DFT results

We ran G0W0 from r2SCAN on LiGe2As3 (Cc) and found that its least direct gap by G0W0 from r2SCAN is 1.03 eV and its excess of the least direct gap over the band gap by G0W0 from r2SCAN is 0.21 eV.

When BaSrCu4O4 (I-4m2) is calculated with DFT (r2SCAN), the density is 5.79 g/cm³, the energy above competing phases is 24 meV/atom and the cohesive energy is 4.58 eV/atom.

We ran Boltzmann equation in PET-MAD (on a structure that the potential relaxed and DFT didn't) on LiCaBi (Pnma, #62) (temperature: 300) and found that its free path beyond which half of the heat is carried at 300 K by the Boltzmann equation in a learned potential is 36.9 nm.

We ran DFT (r2SCAN) on V₂OsSi (F-43m, #216) and found that its magnetic moment is 0.48 μB per atom.

When K₂Li₂Th₃P₄ (P3m1, #156) is calculated with r2SCAN+rVV10, the volume is 27.5 Å³ per atom.

We ran r2SCAN, of the electrons alone, at long wavelengths on yttrium metaborate (Pbcn, #60) and found that its birefringence is 0.047 and its refractive index is 1.759.

We ran hybrid DFT (HSE06) on RbLiSO4 (I-4) and found that its volume is 17.0 Å³ per atom. In the lab, RbLiSO4 (P21/c) shows a volume of 15.01 Å³/atom (diffraction).

We ran DFT (r2SCAN) on Ba₂ZrNb₄O₉ (P4/mmm, #123) and found that its logarithmic mean energy of the phonons that couple in r2SCAN is 29.6 meV and its product of λ and the phonons' mean square energy in r2SCAN is 314 meV².

When LiNbI₂Cl₆ (P2/m, #10) is calculated with r2SCAN+rVV10, the static dielectric constant is 13.3.

We ran r2SCAN+rVV10 on ordered Sr₀.₅Ca₀.₅I₀.₅Br₁.₅ (P2₁/c, #14) and found that its density is 4.18 g/cm³, its energy above competing phases is 25 meV/atom and its cohesive energy is 3.91 eV/atom.

We ran DFT (PBEsol) on Li₂MgSn (Fm-3m, #225) and found that its resistivity at 300 K of a square wire 8 nm wide is 34.7 μΩ cm.

We ran G0W0 from r2SCAN on ordered K₀.₅Na₀.₅B₅C (I4mm, #107) (gap: G0W0, wavelength: 1550, thickness: 500) and found that its calculated band gap by G0W0 to which the spectrum is moved is 2.24 eV.

We ran r2SCAN+rVV10 on ordered Cd₀.₅Zn₀.₅Se (R3m, #160) and found that its volume is 25.3 Å³ per atom.

We ran DFT (PBEsol) on molybdenum diphosphide (C2/m, #12) and found that its phonon-limited resistivity at 300 K is 44.0 μΩ cm. In experiments on MoP2 (orthorhombic Cmc21), the resistivity is 25.78 μΩ cm (single crystal, 300 K, four-probe resistivity).

When Ti₂PdSb₃ (P-4m2, #115) is calculated with DFT (r2SCAN), the resistivity at 300 K of a square wire 8 nm wide in r2SCAN is 60.4 μΩ cm.

We ran r2SCAN, for the best-conducting or the mean polarisation on LuYPtAg (F-43m, #216) and found that its energy of the lowest plasmon for the best-conducting or the mean polarisation is 11.46 eV.

We ran hybrid DFT (HSE06) on Pb₃IBrF₄ (I4mm, #107) and found that its calculated band gap is 3.45 eV.

When LaCu (Cmcm, #63) is calculated with DFT (r2SCAN), the density is 6.77 g/cm³, the energy above competing phases is 15 meV/atom, the cohesive energy is 4.06 eV/atom and the states at Fermi level is 0.76 per eV per atom.

When Sc3CuC4 (Immm) (wavelength: 633, thickness: 10) is calculated with DFT (PBE), the chroma C* is 8, the share of sunlight that a flat surface absorbs is 53 %, the share of daylight that a film 10 nm thick passes is 43 % and the width of the hyperbolic range of photon energy is 0.00 eV.

When B2 ScAl is calculated with DFT (PBEsol), the magnetic moment is 0.00 μB per atom.

We ran r2SCAN+rVV10 on Cs₂OsONI₅ (I4mm, #107) and found that its shear modulus is 6.1 GPa and its Young's modulus is 15.6 GPa.

We ran DFT (r2SCAN) on TiRuGe (Ima2, #46) and found that its volume is 14.8 Å³ per atom.

We ran r2SCAN+rVV10 on NaPbLaF₆ (P3, #143) and found that its calculated least direct gap is 5.73 eV.

When ZrCo₂B₂ (I4/mmm, #139) is calculated with DFT (PBEsol), the phonon-limited resistivity at 300 K is 8.0 μΩ cm.